Calculated properties

Formula; Space group; Case; Method; Calculated bandgap [eV]; experiment
tetragonal LaPtP; I41md, No. 109; -; PBEsol; 0.0; -
brownmillerite barium indate; -; -; HSE06; 2.3; optical gap 2.94 eV (at an unstated temperature, by diffuse reflectance spectroscopy, on a polycrystal)
Y3Au2Ga; P4/mmm; +1.5% uniaxial strain along [100]; HSE12s+SOC; 0.0; -
tetragonal Cu2AlTlSe4; I-4, No. 82; -; PBEsol; 0.0; -
AlPbO3; P-31m; on the lattice of AlGeO3; HSE06; 2.4; -
NaIF2; P63/mmc; -; HSE06; 1.9; -
tetragonal FeRh3Al2; P4/mmm, No. 123; +1.5% uniaxial strain parallel to [100]; HSE06; 0.0; -
Zn8Se5Te3; P3m1; -; HSE06; 1.4; -